Simulation summary

DFT-PBEsol predicts that Y6Pb3O2 in I4/mmm has a volume of 24.0 Å³/atom.
BLYP gives monoclinic Pb2Sn2SeSTe2 in Pm, no. 6 a volume of 34.8 Å³/atom.
DFT-HSE06 gives tetragonal intermetallic Ag2InAuSn2 in P-4m2, no. 115 a volume of 23.6 Å³/atom.
When unstrained MoP (P-6m2) is measured, the volume is 14.35 Å³/atom (diffraction). HSE03 gives MoP in P-6m2 (-1.5% biaxial strain in the (11-20) plane) a volume of 13.9 Å³/atom.
MACE-MPA-0 (machine-learned potential) predicts that orthorhombic strontium lanthanum silver selenide SrLaAgSe3 in Cmcm, no. 63 has a volume of 28.2 Å³/atom.
r2SCAN+D3(BJ) predicts that cubic cesium rubidium aluminum chloride Cs2RbAlCl6 in Fm-3m, no. 225 has a volume of 31.2 Å³/atom.
PET-MAD-S 1.6 (machine-learned potential) gives tetragonal magnesium cadmium lead phosphide MgCdPb2P4 in I-4, no. 82 a volume of 26.8 Å³/atom.
DFT-HSE06 predicts that Hg2Zn3S5 in R3m has a volume of 22.3 Å³/atom.
ωB97X predicts that tetragonal copper mercury gallium selenide CuHg2GaSe4 in I-4, no. 82 has a volume of 25.7 Å³/atom.
MACE-MPA-0 (machine-learned potential) predicts that tetragonal AgIn3As2S2 in P-4m2, no. 115 (under 3 GPa pressure) has a volume of 26.3 Å³/atom.
Experiment gives LiGaS2 (Pna21) a volume of 20.01 Å³/atom (diffraction). rev-vdW-DF2 gives LiGaS2 in I-42d a volume of 20.2 Å³/atom.
PET-OMAD-S+D3(BJ) (machine-learned potential) predicts that monoclinic Au2CaSiSe2Te2 in C2, no. 5 has a volume of 24.4 Å³/atom.